{"compound": "α-NbO2", "experiment": "C33 = 388 GPa (single crystal, 293 K), C44 = 94 GPa (low-temperature phase (distorted rutile), single crystal, low temperature), Poisson's ratio = 0.318 (tetragonal, 298 K, Hill average from single-crystal constants, ultrasonic pulse), longitudinal speed of sound = 7.877 km/s (tetragonal, 298 K, Hill average from single-crystal constants, ultrasonic pulse), transverse speed of sound = 4.041 km/s (tetragonal, 296 K, Hill average from single-crystal constants, ultrasonic pulse), Debye temperature = 597 K (from elastic constants, from low-temperature ultrasonic elastic constants)", "method": "HSE06", "C33 [GPa]": 409.7, "C44 [GPa]": 95.34, "Poisson's ratio (Voigt–Reuss–Hill average)": 0.319, "longitudinal wave speed c_L in a polycrystal [km s⁻¹]": 7.950, "polycrystalline transverse sound velocity [km s⁻¹]": 4.096, "Debye temperature Θ_D from the average sound velocity [K]": 602.8}
{"compound": "hexagonal intermetallic SrCu", "space_group": "#194", "method": "r2SCAN", "C33 [GPa]": 38.58, "C44 [GPa]": 6.83, "Poisson's ratio (Voigt–Reuss–Hill average)": 0.296, "longitudinal wave speed c_L in a polycrystal [km s⁻¹]": 3.221, "polycrystalline transverse sound velocity [km s⁻¹]": 1.734, "Debye temperature Θ_D from the average sound velocity [K]": 183.2}
{"compound": "HfZr4Ag", "space_group": "P4/mmm", "method": "r2SCAN", "C33 [GPa]": 131.5, "C44 [GPa]": 62.99, "Poisson's ratio (Voigt–Reuss–Hill average)": 0.322, "longitudinal wave speed c_L in a polycrystal [km s⁻¹]": 4.304, "polycrystalline transverse sound velocity [km s⁻¹]": 2.207, "Debye temperature Θ_D from the average sound velocity [K]": 262.5}
{"compound": "tetragonal intermetallic Sc6CuAuAl4", "space_group": "#139", "method": "r2SCAN", "C33 [GPa]": 104.8, "C44 [GPa]": 75.65, "Poisson's ratio (Voigt–Reuss–Hill average)": 0.290, "longitudinal wave speed c_L in a polycrystal [km s⁻¹]": 5.595, "polycrystalline transverse sound velocity [km s⁻¹]": 3.044, "Debye temperature Θ_D from the average sound velocity [K]": 379.2}
{"compound": "tetragonal intermetallic LuNb2Al4", "space_group": "#139", "method": "PBEsol", "C33 [GPa]": 202.0, "C44 [GPa]": 82.65, "Poisson's ratio (Voigt–Reuss–Hill average)": 0.231, "longitudinal wave speed c_L in a polycrystal [km s⁻¹]": 6.046, "polycrystalline transverse sound velocity [km s⁻¹]": 3.578, "Debye temperature Θ_D from the average sound velocity [K]": 451.5}
{"compound": "rhombohedral hafnium niobium tungsten carbide HfNb2WC4", "space_group": "#160", "method": "r2SCAN", "C33 [GPa]": 557.0, "C44 [GPa]": 240.5, "Poisson's ratio (Voigt–Reuss–Hill average)": 0.220, "longitudinal wave speed c_L in a polycrystal [km s⁻¹]": 7.381, "polycrystalline transverse sound velocity [km s⁻¹]": 4.420, "Debye temperature Θ_D from the average sound velocity [K]": 649.5}
{"compound": "tetragonal lead germanide PbGe7", "space_group": "#115", "method": "GFN1-xTB (tight binding)", "C33 [GPa]": 93.19, "C44 [GPa]": 30.09, "Poisson's ratio (Voigt–Reuss–Hill average)": 0.321, "longitudinal wave speed c_L in a polycrystal [km s⁻¹]": 4.183, "polycrystalline transverse sound velocity [km s⁻¹]": 2.147, "Debye temperature Θ_D from the average sound velocity [K]": 241.2}
{"compound": "trigonal sodium thorium antimonide Na2ThSb2", "space_group": "#164", "method": "PBEsol", "C33 [GPa]": 49.14, "C44 [GPa]": 21.19, "Poisson's ratio (Voigt–Reuss–Hill average)": 0.270, "longitudinal wave speed c_L in a polycrystal [km s⁻¹]": 3.374, "polycrystalline transverse sound velocity [km s⁻¹]": 1.895, "Debye temperature Θ_D from the average sound velocity [K]": 200.1}
{"compound": "rhombohedral cadmium gallium oxide CdGa2O4", "space_group": "#160", "method": "HSE06", "C33 [GPa]": 303.3, "C44 [GPa]": 41.00, "Poisson's ratio (Voigt–Reuss–Hill average)": 0.367, "longitudinal wave speed c_L in a polycrystal [km s⁻¹]": 6.112, "polycrystalline transverse sound velocity [km s⁻¹]": 2.799, "Debye temperature Θ_D from the average sound velocity [K]": 416.9}
{"compound": "tetragonal intermetallic Pt2CoAl3", "space_group": "#123", "method": "PBEsol", "C33 [GPa]": 242.2, "C44 [GPa]": 91.71, "Poisson's ratio (Voigt–Reuss–Hill average)": 0.351, "longitudinal wave speed c_L in a polycrystal [km s⁻¹]": 5.128, "polycrystalline transverse sound velocity [km s⁻¹]": 2.457, "Debye temperature Θ_D from the average sound velocity [K]": 347.4}
{"compound": "Ti5Ta", "space_group": "P-62m", "method": "HSE12s", "C33 [GPa]": 277.2, "C44 [GPa]": 50.02, "Poisson's ratio (Voigt–Reuss–Hill average)": 0.347, "longitudinal wave speed c_L in a polycrystal [km s⁻¹]": 5.578, "polycrystalline transverse sound velocity [km s⁻¹]": 2.703, "Debye temperature Θ_D from the average sound velocity [K]": 348.9}
{"compound": "rhombohedral WV4C4O", "space_group": "#166", "method": "r2SCAN", "C33 [GPa]": 484.6, "C44 [GPa]": 117.0, "Poisson's ratio (Voigt–Reuss–Hill average)": 0.297, "longitudinal wave speed c_L in a polycrystal [km s⁻¹]": 7.812, "polycrystalline transverse sound velocity [km s⁻¹]": 4.196, "Debye temperature Θ_D from the average sound velocity [K]": 662.4}
{"compound": "VNiGa", "space_group": "P63/mmc", "method": "PBEsol", "C33 [GPa]": 290.6, "C44 [GPa]": 60.52, "Poisson's ratio (Voigt–Reuss–Hill average)": 0.312, "longitudinal wave speed c_L in a polycrystal [km s⁻¹]": 6.073, "polycrystalline transverse sound velocity [km s⁻¹]": 3.173, "Debye temperature Θ_D from the average sound velocity [K]": 457.4}
{"compound": "RbMgCuTe2", "space_group": "I-4m2", "method": "r2SCAN", "C33 [GPa]": 37.85, "C44 [GPa]": 10.11, "Poisson's ratio (Voigt–Reuss–Hill average)": 0.280, "longitudinal wave speed c_L in a polycrystal [km s⁻¹]": 2.990, "polycrystalline transverse sound velocity [km s⁻¹]": 1.653, "Debye temperature Θ_D from the average sound velocity [K]": 176.2}
{"compound": "tetragonal intermetallic Ir5GaAl4", "space_group": "#123", "method": "PBEsol", "C33 [GPa]": 350.8, "C44 [GPa]": 117.7, "Poisson's ratio (Voigt–Reuss–Hill average)": 0.329, "longitudinal wave speed c_L in a polycrystal [km s⁻¹]": 5.146, "polycrystalline transverse sound velocity [km s⁻¹]": 2.600, "Debye temperature Θ_D from the average sound velocity [K]": 365.1}
{"compound": "tetragonal tantalum cobalt silicide TaCo3Si5", "space_group": "#119", "method": "PBEsol", "C33 [GPa]": 289.9, "C44 [GPa]": 91.58, "Poisson's ratio (Voigt–Reuss–Hill average)": 0.305, "longitudinal wave speed c_L in a polycrystal [km s⁻¹]": 6.740, "polycrystalline transverse sound velocity [km s⁻¹]": 3.568, "Debye temperature Θ_D from the average sound velocity [K]": 501.0}
{"compound": "tetragonal intermetallic Ba5LiZn4", "space_group": "#123", "method": "PBEsol", "C33 [GPa]": 27.42, "C44 [GPa]": 16.23, "Poisson's ratio (Voigt–Reuss–Hill average)": 0.220, "longitudinal wave speed c_L in a polycrystal [km s⁻¹]": 2.824, "polycrystalline transverse sound velocity [km s⁻¹]": 1.692, "Debye temperature Θ_D from the average sound velocity [K]": 173.3}
{"compound": "tetragonal intermetallic YLuIn2Al4", "space_group": "#123", "method": "HSE06", "C33 [GPa]": 143.6, "C44 [GPa]": 53.27, "Poisson's ratio (Voigt–Reuss–Hill average)": 0.202, "longitudinal wave speed c_L in a polycrystal [km s⁻¹]": 4.841, "polycrystalline transverse sound velocity [km s⁻¹]": 2.959, "Debye temperature Θ_D from the average sound velocity [K]": 355.4}
{"compound": "trigonal titanium tantalum zinc carbide Ti3TaZn2C2", "space_group": "#156", "method": "PBEsol", "C33 [GPa]": 227.9, "C44 [GPa]": 57.19, "Poisson's ratio (Voigt–Reuss–Hill average)": 0.269, "longitudinal wave speed c_L in a polycrystal [km s⁻¹]": 5.855, "polycrystalline transverse sound velocity [km s⁻¹]": 3.293, "Debye temperature Θ_D from the average sound velocity [K]": 457.4}
{"compound": "tetragonal titanium iridium nickel germanide TiIrNi2Ge2", "space_group": "#99", "method": "PBEsol", "C33 [GPa]": 306.8, "C44 [GPa]": 13.57, "Poisson's ratio (Voigt–Reuss–Hill average)": 0.423, "longitudinal wave speed c_L in a polycrystal [km s⁻¹]": 4.817, "polycrystalline transverse sound velocity [km s⁻¹]": 1.764, "Debye temperature Θ_D from the average sound velocity [K]": 251.4}
{"compound": "Hf3Ti3CoSb2", "space_group": "P-62m", "method": "r2SCAN", "C33 [GPa]": 201.3, "C44 [GPa]": 79.59, "Poisson's ratio (Voigt–Reuss–Hill average)": 0.267, "longitudinal wave speed c_L in a polycrystal [km s⁻¹]": 4.870, "polycrystalline transverse sound velocity [km s⁻¹]": 2.744, "Debye temperature Θ_D from the average sound velocity [K]": 340.7}
{"compound": "tetragonal yttrium antimonide Y2Sb", "space_group": "#129", "method": "PBEsol", "C33 [GPa]": 156.2, "C44 [GPa]": 34.74, "Poisson's ratio (Voigt–Reuss–Hill average)": 0.256, "longitudinal wave speed c_L in a polycrystal [km s⁻¹]": 4.425, "polycrystalline transverse sound velocity [km s⁻¹]": 2.533, "Debye temperature Θ_D from the average sound velocity [K]": 278.6}
{"compound": "tetragonal rubidium copper gold carbide Rb2CuAuC4", "space_group": "#123", "method": "r2SCAN", "C33 [GPa]": 347.1, "C44 [GPa]": 1.38, "Poisson's ratio (Voigt–Reuss–Hill average)": 0.297}
{"compound": "trigonal HgCsSbCl6", "space_group": "#149", "method": "PBEsol", "C33 [GPa]": 12.92, "C44 [GPa]": 5.18, "Poisson's ratio (Voigt–Reuss–Hill average)": 0.389, "longitudinal wave speed c_L in a polycrystal [km s⁻¹]": 2.265, "polycrystalline transverse sound velocity [km s⁻¹]": 0.966, "Debye temperature Θ_D from the average sound velocity [K]": 99.40}
{"compound": "hexagonal intermetallic VNi3", "space_group": "#194", "method": "LDA", "C33 [GPa]": 469.3, "C44 [GPa]": 79.32, "Poisson's ratio (Voigt–Reuss–Hill average)": 0.313, "longitudinal wave speed c_L in a polycrystal [km s⁻¹]": 6.771, "polycrystalline transverse sound velocity [km s⁻¹]": 3.530, "Debye temperature Θ_D from the average sound velocity [K]": 538.0}
{"compound": "tetragonal yttrium indium sulfide Y4InS3", "space_group": "#139", "method": "HSE06", "C33 [GPa]": 195.0, "C44 [GPa]": 33.88, "Poisson's ratio (Voigt–Reuss–Hill average)": 0.241, "longitudinal wave speed c_L in a polycrystal [km s⁻¹]": 5.347, "polycrystalline transverse sound velocity [km s⁻¹]": 3.122, "Debye temperature Θ_D from the average sound velocity [K]": 360.9}
{"compound": "trigonal lead bismuth oxide PbBi2O6", "space_group": "#162", "system": "lattice parameters set to CaBi2O6 values", "method": "PBEsol", "C33 [GPa]": 105.3, "C44 [GPa]": 47.94, "Poisson's ratio (Voigt–Reuss–Hill average)": 0.351, "longitudinal wave speed c_L in a polycrystal [km s⁻¹]": 4.318, "polycrystalline transverse sound velocity [km s⁻¹]": 2.071, "Debye temperature Θ_D from the average sound velocity [K]": 282.7}
{"compound": "beta-cristobalite SiO2", "space_group": "#122", "experiment": "SiO2 (amorphous): Poisson's ratio = 0.17 (glass); SiO2 (amorphous, fused silica): transverse speed of sound = 3.8 km/s; SiO2 (quartz, P3121): longitudinal speed of sound = 6.05 km/s (isotropic average); SiO2 (α, P3121): Debye temperature = 572 K (calorimetric, from low-temperature specific heat)", "method": "BEEF-vdW", "C33 [GPa]": 91.14, "C44 [GPa]": 25.14, "Poisson's ratio (Voigt–Reuss–Hill average)": 0.103, "longitudinal wave speed c_L in a polycrystal [km s⁻¹]": 5.660, "polycrystalline transverse sound velocity [km s⁻¹]": 3.766, "Debye temperature Θ_D from the average sound velocity [K]": 496.0}
{"compound": "Cs2HfClBr5", "space_group": "I4mm", "method": "r2SCAN", "C33 [GPa]": 17.84, "C44 [GPa]": 7.83, "Poisson's ratio (Voigt–Reuss–Hill average)": 0.264, "longitudinal wave speed c_L in a polycrystal [km s⁻¹]": 2.095, "polycrystalline transverse sound velocity [km s⁻¹]": 1.186, "Debye temperature Θ_D from the average sound velocity [K]": 119.0}
{"compound": "tetragonal intermetallic Hf5Ru3", "space_group": "#123", "system": "lattice parameters set to Ti5Ru3 values", "method": "r2SCAN", "C33 [GPa]": 471.0, "C44 [GPa]": 148.7, "Poisson's ratio (Voigt–Reuss–Hill average)": 0.314, "longitudinal wave speed c_L in a polycrystal [km s⁻¹]": 5.604, "polycrystalline transverse sound velocity [km s⁻¹]": 2.919, "Debye temperature Θ_D from the average sound velocity [K]": 394.7}
{"compound": "hexagonal intermetallic Ta4Nb3", "space_group": "#191", "method": "HSE06", "C33 [GPa]": 326.2, "C44 [GPa]": 45.25, "Poisson's ratio (Voigt–Reuss–Hill average)": 0.374, "longitudinal wave speed c_L in a polycrystal [km s⁻¹]": 4.561, "polycrystalline transverse sound velocity [km s⁻¹]": 2.045, "Debye temperature Θ_D from the average sound velocity [K]": 260.3}
{"compound": "Mg4RuCu3", "space_group": "P4/mmm", "method": "PBEsol", "C33 [GPa]": 122.3, "C44 [GPa]": 72.59, "Poisson's ratio (Voigt–Reuss–Hill average)": 0.308, "longitudinal wave speed c_L in a polycrystal [km s⁻¹]": 5.107, "polycrystalline transverse sound velocity [km s⁻¹]": 2.689, "Debye temperature Θ_D from the average sound velocity [K]": 363.9}